NiCuTe [F-43m], 20 GPa
functional: HSE06
theoretical VBM–CBM gap: 0.00 eV

ordered BeZnSe0.5S1.5 [Cm]
functional: HSE06
theoretical VBM–CBM gap: 3.92 eV

ordered Mg0.4Zn0.6Te [I-4m2]
functional: r2SCAN+D3(BJ)
theoretical VBM–CBM gap: 2.12 eV

CdIr2Sn2 [P-3m1], biaxially strained by +1% in the (0001) plane
functional: OFR2
theoretical VBM–CBM gap: 0.00 eV

K2PtS2 [Cmc21], at 4 GPa
functional: DD-r2SCANH
theoretical VBM–CBM gap: 3.00 eV

V5Cr [Cmmm]
functional: r2SCAN-L
theoretical VBM–CBM gap: 0.00 eV

ordered RbBaAs0.5Sb0.5 [P4mm]
functional: LDA
theoretical VBM–CBM gap: 0.51 eV

cubic perovskite BaMoO3 [Pm-3m], +1% uniaxial strain along [001], other dimensions held
functional: HSE12s
theoretical VBM–CBM gap: 0.00 eV

Na2ScGaS4 [I-4]
functional: HISS
theoretical VBM–CBM gap: 4.38 eV

TiTaC [R3m]
functional: LDA (VWN)
theoretical VBM–CBM gap: 0.00 eV

LiZr3 [Pmmn]
functional: HSE06
theoretical VBM–CBM gap: 0.00 eV

ordered Mg0.25Zn0.75Te [P-4m2]
functional: evGW@r2SCAN
theoretical VBM–CBM gap: 2.94 eV
experiment: Mg0.25Zn0.75Te (alloy, F-43m): band gap 2.4 eV (UV-vis-NIR transmittance)

BaPdCdGa [R3m], uniaxial [0001] strain of -2%
functional: HSE06
theoretical VBM–CBM gap: 0.00 eV

Li2TiN2 [P-3m1]
functional: HSE06
theoretical VBM–CBM gap: 1.90 eV

Y2ZnGa [P4/mmm]
functional: PBEsol
theoretical VBM–CBM gap: 0.00 eV

Rb2BaThS4 [P2/m], constrained to the Rb2BaThSe4 lattice
functional: HSE06
theoretical VBM–CBM gap: 3.30 eV